Computed values

rhombohedral intermetallic Co₂CuAl₂ (space group R3m) by PET-OMat-S (machine-learned potential) -> volume 13 A^3/atom
tetragonal LaAgOSe (space group I4₁md), P = 6 GPa by PET-MAD-S 1.6+D3(BJ) (machine-learned potential) -> volume 19 A^3/atom
cubic sodium molybdenum sulfide NaMoS₃ (space group Pm3̄m), P = 6 GPa by LDA -> volume 19 A^3/atom
SrHfZn2 (space group P4/mmm) by PBEsol -> volume 21 A^3/atom
trigonal SiGe (space group P3m1) by SevenNet-0 (machine-learned potential) -> volume 22 A^3/atom
HfZrO4 (space group P-4m2) by PBEsol -> volume 11 A^3/atom
willemite-II trisilicon tetranitride, biaxially strained by -0.5% in the (111) plane by SCAN -> volume 9 A^3/atom; vs observed: unstrained Si3N4 (P63/m): volume = 10.42 Å³/atom (diffraction)
trigonal Ga₃N₂As (space group P3m1), biaxially strained by +0.5% in the (0001) plane by r²SCAN -> volume 15 A^3/atom